Formula, Space group, System, Functional, Remark, Result, measured
Cu4As, I4/m, -, r²SCAN, -, energy of formation 0.06 eV/atom, -
Al3GaAs3Sb, P3m1, "(0001) biaxial strain, ε = +2.4%", WC, doubtful: the gap is so narrow that the bands may be crossed or inverted, calculated smallest direct gap 0.036 eV, -
Zn3Hg2MgO6, P3m1, -, PBEsol, -, shear modulus (Hill average) 21.75 GPa; Young's modulus (Hill average) 61.44 GPa; elastic constant C11 140.5 GPa; elastic constant C12 94.25 GPa; elastic constant C13 95.39 GPa; elastic constant C33 225.9 GPa, -
NbLi3O4, I4/mmm, "+1.5% biaxial strain in (110), no Poisson relaxation", TM, -, calculated band gap 1.25 eV, -
Ir6WTa, P-6m2, -, r²SCAN, -, lattice constant a 5.527 Å; lattice constant c 4.420 Å; density 21.56 g/cm³; mean distance to the nearest neighbour 2.719 Å, -
cubic BiAgCs2Br6, -, under an applied pressure of 2 GPa, HSE06, -, calculated band gap 2.06 eV, "BiAgCs2Br6 (double perovskite, Fm-3m) at ambient pressure: band gap 1.95 eV (diffuse reflectance)"
V3NbY4Si4, I-42m, with the lattice vectors of Sc4NbV3Si4, r²SCAN, -, spin polarisation near the Fermi level 7.58 %; largest spin moment on one atom 0.238 μB, -
KBrF6, R-3m, -, HSE06, -, energy of formation -1.44 eV/atom, -